{"compound": "MnCrFeO4", "space_group": "Imma", "method": "PBE+U", "volume [Å³ per atom]": 11.4}
{"compound": "GeSi2C2Sn", "space_group": "P3m1, #156", "method": "GGA-PBEsol", "energy of formation [eV per atom]": 0.39}
{"compound": "PbCaFeNbO6", "space_group": "F-43m, #216", "method": "revPBE", "density of states within about 0.2 eV of the Fermi level [states/eV per atom]": 0.561, "spin polarisation near the Fermi level [%]": -39.35, "largest spin moment on one atom [μB]": 1.924}
{"compound": "TiIn3O6", "space_group": "R3, #146", "method": "r²SCAN+rVV10", "net moment [μB per atom]": 0.07}
{"compound": "ThCr2Si2-type BaFe2As2", "system": "-2.25% (110) biaxial strain", "method": "GGA-PBE", "remark": "doubtful", "strain normal to the (110) plane [%]": 1.417}
{"compound": "Mg3Hg3Zn2Se8", "space_group": "Cmm2, #35", "method": "GGA-PBEsol", "mean electron mass [electron masses]": 0.07}
{"compound": "RuVO4", "space_group": "P21/c", "system": "-1% biaxial strain in the (001) plane", "method": "PET-OMAD-S (machine-learned potential)", "energy relative to the unstrained cell [meV/atom]": 2.853, "mean in-plane stress, positive in tension [GPa]": -5.043}
{"compound": "Al4Te2SeS", "space_group": "P3m1", "system": "+3% biaxial strain in the (0001) plane", "method": "GW (G₀W₀@PBEsol)", "computed smallest direct gap [eV]": 1.491}
{"compound": "Mg10TlCd", "space_group": "C2", "method": "GGA-PBE", "density of states within about 0.4 eV of the Fermi level [states/eV per atom]": 0.391}
{"compound": "Ti3C2Ta", "space_group": "P6_3/mmc, #194", "method": "GGA-PBEsol", "computed band gap [eV]": 0.00}
{"compound": "InGaP2", "space_group": "Cm", "system": "at 2 GPa", "method": "PET-OMAD-S (machine-learned potential)", "volume [Å³ per atom]": 22.0}
{"compound": "ThZr2O6", "space_group": "P-31m, #162", "method": "GGA-PBEsol", "static permittivity": 25.4}
{"compound": "VTiCN", "space_group": "P4/mmm, #123", "system": "uniaxially strained by +2% along [001]", "method": "PET-OMAD-S (machine-learned potential)", "energy relative to the unstrained cell [meV/atom]": 6.055, "uniaxial stress, positive in tension [GPa]": 10.20}
{"compound": "Al2NP", "space_group": "P3m1, #156", "system": "-1% (11-20) biaxial strain", "method": "GGA-PBE", "lattice constant a [Å]": 3.467, "lattice constant c [Å]": 5.734, "density [g/cm³]": 2.729, "mean distance to the nearest neighbour [Å]": 2.024, "shortest distance from Al to its first shell of neighbours [Å]": 1.898, "longest distance from Al to its first shell of neighbours [Å]": 2.073}
{"compound": "pyrite-type NiSe2", "system": "with the lattice vectors of CuSe2", "method": "vdW-DF-cx", "density of states within about 0.4 eV of the Fermi level [states/eV per atom]": 0.676}
{"compound": "HfZrO4", "space_group": "Pc, #7", "system": "uniaxially strained by +1% along [001]", "method": "GGA-PBE", "hole mass (harmonic mean over directions) [m_e]": 1.905, "energy relative to the unstrained cell [meV/atom]": 0.839, "uniaxial stress, positive in tension [GPa]": 2.601}
{"compound": "GeCSi2O8", "space_group": "P3", "method": "GGA-PBE", "hole mass (harmonic mean over directions) [m_e]": 2.002}
{"compound": "Sr2AlTaO6", "space_group": "P4/mmm, #123", "method": "r²SCAN", "lattice constant a [Å]": 3.932, "lattice constant c [Å]": 7.813, "density [g/cm³]": 6.588, "mean distance to the nearest neighbour [Å]": 2.084, "shortest distance from Ta to its first shell of neighbours [Å]": 1.962, "longest distance from Ta to its first shell of neighbours [Å]": 1.966}
{"compound": "ZnCdSi2O6", "space_group": "Cm, #8", "system": "(010)-plane biaxial strain: +1.5%, cell clamped out of plane", "method": "GGA-PBEsol", "remark": "doubtful", "hole mass (harmonic mean over directions) [m_e]": 0.808}
{"compound": "TaMoC2", "space_group": "P4/mmm, #123", "method": "GGA-PBEsol", "volume [Å³ per atom]": 10.6}
{"compound": "TiO2", "space_group": "P3221", "system": "+0.8% biaxial strain in the (0001) plane", "method": "PET-OMAD-S (machine-learned potential)", "lowest optical phonon at the zone centre (negative if imaginary) [cm⁻¹]": 40.08}
{"compound": "WMo3S7Se", "space_group": "P3m1, #156", "system": "(0001)-plane biaxial strain: +2%, cell clamped out of plane", "method": "PBE+D3(BJ)", "mean distance to the nearest neighbour [Å]": 2.427, "shortest distance from Mo to its first shell of neighbours [Å]": 2.409, "longest distance from Mo to its first shell of neighbours [Å]": 2.526}
{"compound": "α-quartz BeF2", "space_group": "P3121", "method": "r²SCAN", "volume [Å³ per atom]": 11.2, "measured": "volume 11.21 Å³/atom (100 K, diffraction)"}
{"compound": "RhNiAl2", "space_group": "P4/mmm, #123", "method": "MACE-MPA-0 (machine-learned potential)", "volume [Å³ per atom]": 12.8}
{"compound": "BiMn2InO6", "space_group": "R3, #146", "method": "CHGNet 0.3.0 (machine-learned potential)", "volume [Å³ per atom]": 12.6}
{"compound": "IrV2NbO8", "space_group": "C2/m, #12", "method": "SCAN", "remark": "doubtful: it includes the strain energy of another functional's geometry", "energy of formation [eV per atom]": -2.35}
{"compound": "HfZr3O8", "space_group": "Pmm2, #25", "method": "SevenNet-l3i5 (machine-learned potential)", "volume [Å³ per atom]": 11.6}
{"compound": "YNbO4", "space_group": "Cmmm", "system": "at 7.5 GPa", "method": "MACE-MPA-0 (machine-learned potential)", "volume [Å³ per atom]": 13.2, "measured": "YNbO4 (C2/c) at ambient pressure: volume 12.22 Å³/atom (diffraction)"}
{"compound": "ZrSiO4", "space_group": "Cmmm, #65", "method": "GW (G₀W₀@PBEsol)", "computed band gap [eV]": 3.29, "measured": "ZrSiO4 (amorphous): band gap 6.0 eV"}
{"compound": "NbN", "space_group": "Fm-3m", "method": "GGA-PBE", "density of states within about 0.2 eV of the Fermi level [states/eV per atom]": 0.480, "mean Fermi velocity [10⁵ m/s]": 8.396}
{"compound": "Y2GeSiO7", "space_group": "Cm, #8", "system": "(001)-plane biaxial strain: +2%, cell clamped out of plane", "method": "GGA-PBEsol", "mean electron mass [electron masses]": 0.47}
{"compound": "FeCoNi2", "space_group": "Pmma, #51", "system": "+1.6% (001) biaxial strain", "method": "MACE-MPA-0 (machine-learned potential)", "energy relative to the unstrained cell [meV/atom]": 6.378, "mean in-plane stress, positive in tension [GPa]": 5.563}